Simulation summary

compound	symmetry	case	functional	result	lab value
tetragonal Cs2Cu2TiSe4	P4_2/mcm	(001) biaxial strain, ε = -2%	DFT (PBEsol)	lattice constant a 5.668 Å; unit cell dimension c 14.47 Å; theoretical density 5.406 g/cm³; average nearest-neighbor distance ⟨d_NN⟩ 2.674 Å; shortest Cs–X distance (X in the first shell) 3.614 Å; longest Cs bond length in the first coordination shell 4.156 Å	unstrained Cs2Cu2TiSe4 (P42/mcm): a = 5.852, c = 14.234 Å (153 K, diffraction)
monoclinic ordered Sn0.5Ge0.5C	Cm	-	DFT (r2SCAN)	lattice constant a 5.881 Å; length of lattice vector b 10.18 Å; unit cell dimension c 5.561 Å; theoretical density 6.443 g/cm³; average nearest-neighbor distance ⟨d_NN⟩ 2.028 Å; lattice angle β of the conventional cell 90.01 °	-
SiC3	R3m	-0.75% biaxial strain in the (0001) plane	DFT (PBEsol)	lattice constant a 2.799 Å; unit cell dimension c 14.05 Å; theoretical density 3.349 g/cm³; average nearest-neighbor distance ⟨d_NN⟩ 1.634 Å; shortest Si–X distance (X in the first shell) 1.781 Å; longest Si bond length in the first coordination shell 1.892 Å	-
Rb2AgInCl6 double perovskite	Fm-3m	-	DFT (r2SCAN)	lattice constant a 10.41 Å; theoretical density 3.574 g/cm³; average nearest-neighbor distance ⟨d_NN⟩ 2.771 Å; shortest Rb–X distance (X in the first shell) 3.680 Å; longest Rb bond length in the first coordination shell 3.680 Å	-
hcp Ir	P6_3/mmc	-	DFT (r2SCAN)	lattice constant a 2.736 Å; unit cell dimension c 4.430 Å; theoretical density 22.23 g/cm³; average nearest-neighbor distance ⟨d_NN⟩ 2.721 Å; shortest Ir–X distance (X in the first shell) 2.721 Å; longest Ir bond length in the first coordination shell 2.736 Å	Ir (Fm-3m): density = 22420 kg/m³ (at STP)
beta-Ge3N4	P6_3/m	uniaxial strain ∥ [0001]: +0.8%	DFT (PBE)	lattice constant a 8.109 Å; unit cell dimension c 3.136 Å; theoretical density 5.094 g/cm³; average nearest-neighbor distance ⟨d_NN⟩ 1.855 Å; shortest Ge–X distance (X in the first shell) 1.850 Å; longest Ge bond length in the first coordination shell 1.863 Å	unstrained Ge3N4 (phase not stated): density = 5.25 g/cm³ (300 K); unstrained Ge3N4 (β, P63/m): a = 8.028, c = 3.077 Å
rhombohedral ordered Cd0.5Zn0.5TiO3	R3	(0001) biaxial strain, ε = +0.5%	DFT (PBEsol)	lattice constant a 5.187 Å; unit cell dimension c 14.15 Å; theoretical density 5.582 g/cm³; average nearest-neighbor distance ⟨d_NN⟩ 1.931 Å; shortest Zn–X distance (X in the first shell) 2.039 Å; longest Zn bond length in the first coordination shell 2.245 Å	-
hexagonal La5Ge3	P6_3/mcm	-	DFT (PBEsol)	lattice constant a 8.918 Å; unit cell dimension c 6.761 Å; theoretical density 6.508 g/cm³; average nearest-neighbor distance ⟨d_NN⟩ 3.105 Å	a = 8.958, c = 6.795 Å (Mn5Si3 type, x-ray diffraction)
rhombohedral Ta3V3GaGe	R3	under 10 GPa pressure	DFT (PBEsol)	lattice constant a 6.904 Å; unit cell dimension c 8.340 Å; theoretical density 12.12 g/cm³; average nearest-neighbor distance ⟨d_NN⟩ 2.486 Å; shortest Ga–X distance (X in the first shell) 2.689 Å; longest Ga bond length in the first coordination shell 2.764 Å	-
GeSiAs2Cl2	C2	-	PBE+D3(BJ)	lattice constant a 7.823 Å; length of lattice vector b 11.04 Å; unit cell dimension c 5.168 Å; theoretical density 3.032 g/cm³; average nearest-neighbor distance ⟨d_NN⟩ 2.179 Å; lattice angle β of the conventional cell 127.9 °	-
monoclinic TaVMoSi6	P2	under 1.5 GPa pressure	DFT (PBE)	lattice constant a 4.658 Å; length of lattice vector b 6.474 Å; unit cell dimension c 4.668 Å; theoretical density 6.727 g/cm³; average nearest-neighbor distance ⟨d_NN⟩ 2.513 Å; shortest V–X distance (X in the first shell) 2.512 Å	-
TaNb2C3	R32	-1.5% uniaxial strain along [0001]	DFT (PBEsol)	lattice constant a 5.257 Å; unit cell dimension c 8.450 Å; theoretical density 9.921 g/cm³; average nearest-neighbor distance ⟨d_NN⟩ 2.244 Å; shortest Nb–X distance (X in the first shell) 2.244 Å; longest Nb bond length in the first coordination shell 2.256 Å	-
orthorhombic ordered PbS0.25Se0.5Te0.25	Pmm2	-	DFT (PBEsol)	lattice constant a 4.325 Å; length of lattice vector b 6.161 Å; unit cell dimension c 8.705 Å; theoretical density 8.208 g/cm³; average nearest-neighbor distance ⟨d_NN⟩ 2.980 Å	-
hexagonal MnBi	P6_3/mmc	-	DFT (PBEsol)	lattice constant a 4.217 Å; unit cell dimension c 5.631 Å; theoretical density 10.11 g/cm³; average nearest-neighbor distance ⟨d_NN⟩ 2.812 Å; shortest Bi–X distance (X in the first shell) 2.812 Å; longest Bi bond length in the first coordination shell 2.812 Å	a = 4.3, c = 6.1 Å (NiAs type), density = 9040 kg/m³, or 9.04 g/cm³ (NiAs type)
hexagonal Mn3Fe3Sn2	P-6m2	(0001) biaxial strain, ε = -1.5%	DFT (PBE)	lattice constant a 5.396 Å; unit cell dimension c 4.313 Å; theoretical density 8.701 g/cm³; average nearest-neighbor distance ⟨d_NN⟩ 2.515 Å; shortest Sn–X distance (X in the first shell) 2.701 Å; longest Sn bond length in the first coordination shell 2.752 Å	-
hexagonal TaN	P6_3/mmc	(0001) biaxial strain, ε = -3%	DFT (r2SCAN)	lattice constant a 2.820 Å; unit cell dimension c 5.967 Å; theoretical density 15.76 g/cm³; average nearest-neighbor distance ⟨d_NN⟩ 2.208 Å; shortest N–X distance (X in the first shell) 2.208 Å; longest N bond length in the first coordination shell 2.208 Å	unstrained TaN (P63/mmc): a = 3.048, c = 4.918 Å (diffraction); unstrained TaN (phase not stated): density = 14.4 g/cm³